DFT results

DFT-PBEsol run on MnFeNi (P3m1) finished: V/N = 10.2 Å³ per atom
MACE-MPA-0 (machine-learned potential) run on NiCoSi4 (R-3m), (11-20) surface, t_film = 3.8 Å finished: surface energy σ = 1.46 J/m^2
DFT (LDA) run on GaAl2N3 (Cm), neutral H interstitial, supercell size: 24 atoms (remark: doubtful: the moment doesn't fit the electron count, so bands are partly filled on this k-mesh) finished: total spin magnetic moment of the cell = 0.875 Bohr magnetons, largest on-site spin moment = 0.231 Bohr magnetons
MACE-MPA-0+D3(BJ) (machine-learned potential) run on AgCu3O2 (Cmce) (remark: without LO-TO splitting) finished: ω_max(Γ) = 618 1/cm
rev-vdW-DF2 run on HfTaSe4 (P-3m1), Nb dopant on a Ta site, 1 of 4 replaced finished: lattice constant a = 3.606 angstrom, c-axis lattice parameter = 12.37 angstrom, average of the 6 shortest interatomic distances from the doping site = 2.638 angstrom, atomic volume change ΔΩ/Ω0 = -0.025 %
DFT-PBE run on hcp cobalt metal finished: density of states within about 0.4 eV of the Fermi energy = 0.974 states/eV per atom, spin polarization near EF = -49.54 %, largest on-site spin moment = 1.561 Bohr magnetons [measured: ordered moment 1.71 μB (powder, for Co)]
RPBE run on TiIrO4 (Cmmm) finished: density of states within about 0.2 eV of the Fermi energy = 0.366 states/eV per atom
DFT-PBEsol run on RuRh2Co2 (I4/mmm) finished: enthalpy of formation = 0.06 eV atom⁻¹